DFT results

CuGaI4 [C2/m] was studied in PBE+D3(BJ) (remark: without LO-TO splitting), where its ω_max(Γ) equals 174 cm-1.
Within GGA-PBEsol, the (100) surface of SrFePdGe2 [I-4m2] (6.4 Å film) is found to have an average DOS within approximately ±0.2 eV of the Fermi level of 0.617 states/eV per atom, a spin polarization near the Fermi level of -27.91 % and a maximum atom-resolved spin moment of 2.031 μ_B.
Neutral Si on the W site in VWGe2Si2 [Amm2] (36-atom cell, from the pure elements) was studied in PET-MAD-S 1.6 (machine-learned potential), where its ΔEf equals 3.7 eV.
Within MACE-MPA-0 (machine-learned potential), a neutral O vacancy (next to 2 Ir and 1 Rh) in RhIrO4 [Cmmm] (24-atom cell, from the pure elements) is found to have a ΔEf of 3.4 eV.
a (110)-oriented alpha-CuInSe2 surface (6.2 Å film) was studied in PBE+D3(BJ) (remark: doubtful: it includes the strain energy of another functional's geometry), where its specific surface energy equals 0.6 J m-2.
Within GGA-PBEsol, a (101)-oriented LiMgN surface [P4_2/mmc] (8.6 Å film) is found to have a mean nearest-neighbour distance of 2.083 angstrom, a distance between the top and bottom atomic planes of the slab of 7.241 angstrom and a smallest interatomic separation of 2.040 angstrom.
In the lab, NaBr (Fm-3m) shows an electron affinity of 0.4 eV (experimental parameter quoted from the review by Poole et al.). a (001)-oriented rock-salt NaBr surface (14.8 Å film) was studied in HSE06@PBE, where its CBM depth below vacuum equals 1.8 eV.
A nanosheet of ordered W0.5Mo0.5Te2 [Cm] (2 layers) was studied in DFT-LDA (remark: doubtful), where its VBM depth below vacuum equals 4.9 eV.
Within GGA-PBE, a neutral Se vacancy (site 3 of 5) in Hf3SSe5 [P3m1] (63-atom cell, from the pure elements) (remark: doubtful: it includes the strain energy of another functional's geometry) is found to have a ΔEf of 3.2 eV.
Within GGA-PBE, a (010)-oriented ordered Ge0.5Si0.5O2 surface [Cmmm] (9.2 Å film) is found to have a CBM depth below vacuum of 5.4 eV.
A neutral Ga vacancy in GaBP2 [R3m] (28-atom cell) was studied in DFT-LDA, where its calculated electronic gap between occupied and empty levels equals 0.000 eV.
Within PET-MAD-S 1.6 (machine-learned potential), Ta2Ga3 [P4/m] is found to have a lowest optical-branch frequency at the BZ center (negative for an imaginary mode) of 84.39 cm-1.
A nanosheet of CrPS4 [C2/m] (1 layer) was studied in rev-vdW-DF2, where its CBM depth below vacuum equals 5.2 eV.
Within PET-OMat-S (machine-learned potential), CSi2 [P3m1] is found to have a heat of formation of 0.1 eV/atom.
Al5SbP2As2 [P1] was studied in BLYP+D3(BJ) (remark: doubtful: it includes the strain energy of another functional's geometry), where its E_mix (ref. Al5P3As2 and Al5Sb3As2, both Imm2) equals 13.88 meV per atom.
Within GGA-PBEsol, Cd2MnS3 [Imm2] is found to have a volume per atom of 23 Å3/atom.